Calculated properties

Fe$_{6}$Ga$_{2}$Al intermetallic [C2/m, No. 12] / MACE-MPA-0 (machine-learned potential) / E$_{form}$ -0.12 eV per atom
TeO$_{2}$ [P-42$_{1}$m, No. 113] / HSE06+D3(BJ) / calculated lowest direct bandgap 4.967 eV; vs measured: TeO2 (alpha-TeO2 (paratellurite), P41212): smallest direct gap = 3.79 eV (powder, diffuse reflectance spectroscopy)
copper germanide (Cu$_{7}$Ge) [Fm-3m, No. 225] / rMS-RPBEl / E$_{form}$ -0.02 eV per atom
Ba2Fe3O5 [Cmmm] / DFT (PBEsol) / V/N 14.5 Å³/atom